rock-salt KCl (Fm3̄m) / vdW-DF3-opt2 / isotropic shear modulus: 10.9 GPa / isotropic Young's modulus: 27.8 GPa / isotropic Poisson ratio ν: 0.274 / C11: 51.3 GPa / C12: 5.1 GPa / C13: 5.1 GPa [expt.: shear modulus 10.5 GPa (treated as isotropic solid), Young's modulus 24.25 GPa (NaCl structure, polycrystal, 298 K, Voigt-Reuss-Hill average of single-crystal constants, from single-crystal elastic constants), Poisson's ratio 0.27 (sylvite), C11 40.3 GPa (at room temperature, on a single crystal), C12 6.9 GPa (295 K)]
delta-NbN / SCAN / isotropic shear modulus: 134 GPa / isotropic Young's modulus: 355 GPa / isotropic Poisson ratio ν: 0.319 / C11: 716 GPa / C12: 133 GPa / C13: 133 GPa [expt.: shear modulus 165 GPa (Voigt average of elastic constants measured by neutron scattering), Young's modulus 400 GPa (sound velocity), Poisson's ratio 0.26 (sound velocity), C11 608 GPa (295 K, neutron scattering), C12 134 GPa (295 K, neutron scattering)]
ZnBaF₄ (Cmc2₁) / SCAN / isotropic shear modulus: 28.1 GPa / isotropic Young's modulus: 73.4 GPa / isotropic Poisson ratio ν: 0.307 / C11: 143 GPa / C12: 46.1 GPa / C13: 69.3 GPa
Be3Mn4Si3O12S (P-43n) / SCAN / isotropic shear modulus: 46.2 GPa / isotropic Young's modulus: 123 GPa / isotropic Poisson ratio ν: 0.334 / C11: 171 GPa / C12: 100 GPa / C13: 100 GPa
scheelite-type CaMoO4 (I41/a) / PBE+U / isotropic shear modulus: 33.9 GPa / isotropic Young's modulus: 87.9 GPa / isotropic Poisson ratio ν: 0.298 / C11: 129 GPa / C12: 51.9 GPa / C13: 45.8 GPa [expt.: shear modulus 39.9 GPa (powellite, single crystal, 298 K, isotropic average), Young's modulus 103 GPa, Poisson's ratio 0.29, C11 144.7 GPa (tetragonal, single crystal, 298 K), C12 66.4 GPa (single crystal), C13 46.6 GPa (tetragonal, single crystal, 298 K)]
pyrochlore Ti₂Yb₂O₇ / r2SCAN0 / isotropic shear modulus: 122 GPa / isotropic Young's modulus: 310 GPa / isotropic Poisson ratio ν: 0.269 / C11: 404 GPa / C12: 134 GPa / C13: 134 GPa
hcp Y (P63/mmc) / GGA-PBEsol / isotropic shear modulus: 26.7 GPa / isotropic Young's modulus: 66.3 GPa / isotropic Poisson ratio ν: 0.240 / C11: 76.5 GPa / C12: 24.0 GPa / C13: 24.0 GPa [expt.: shear modulus 25.5 GPa (α), Young's modulus 63.6 GPa (hcp), Poisson's ratio 0.27 (α), C11 78 GPa, C12 28.5 GPa (hcp, single crystal, 350 K), C13 21 GPa (hcp, single crystal, 350 K)]
Ni3V2O8 (Cmce) / B3LYP / isotropic shear modulus: 68.2 GPa / isotropic Young's modulus: 175 GPa / isotropic Poisson ratio ν: 0.281 / C11: 210 GPa / C12: 81.0 GPa / C13: 87.9 GPa
schreibersite (Fe₃P) / r2SCAN+D4 / isotropic shear modulus: 75.5 GPa / isotropic Young's modulus: 199 GPa / isotropic Poisson ratio ν: 0.315 / C11: 244 GPa / C12: 176 GPa / C13: 119 GPa
cyanospinel K₂CdC₄N₄ / revPBE+D3 / isotropic shear modulus: 2.64 GPa / isotropic Young's modulus: 7.44 GPa / isotropic Poisson ratio ν: 0.407 / C11: 18.7 GPa / C12: 10.7 GPa / C13: 10.7 GPa
Al2W3O12 (Pbcn) / GGA-PBE / isotropic shear modulus: 39.9 GPa / isotropic Young's modulus: 98.9 GPa / isotropic Poisson ratio ν: 0.240 / C11: 92.9 GPa / C12: 26.1 GPa / C13: 28.6 GPa
chalcopyrite ZnSnAs2 (I-42d) / HSEsol / isotropic shear modulus: 36.9 GPa / isotropic Young's modulus: 93.3 GPa / isotropic Poisson ratio ν: 0.265 / C11: 98.2 GPa / C12: 49.8 GPa / C13: 49.7 GPa [expt.: Young's modulus 98 GPa]